Calculated properties

VMoO5 in I4mm
functional: PBE
atomic volume: 16.7 Å³/atom
experiment: VMoO5 (P4/n): volume = 13.30 Å³/atom (diffraction)

AgCu₆In₅ intermetallic in P3m1
functional: PBEsol
density of electronic states g(E) within roughly 0.4 eV on either side of the Fermi level: 0.347 states/eV per atom

wurtzite AlSb, under biaxial strain of +1% in the (112̄0) plane
functional: AM05
atomic volume: 30.1 Å³/atom
experiment: unstrained AlSb (F-43m): volume = 28.86 Å³/atom (diffraction)

cubic perovskite F₃KMg
functional: PBE
calculated density: 3.008 g/cm^3
mean NN distance: 2.193 Å
lattice constant a: 4.051 Å
Mg-site bond length averaged over the 6 nearest neighbours: 2.025 Å
experiment: density = 3.151 g/cm³ (perovskite, single crystal, 298 K, bulk density), a = 3.986 Å (diffraction)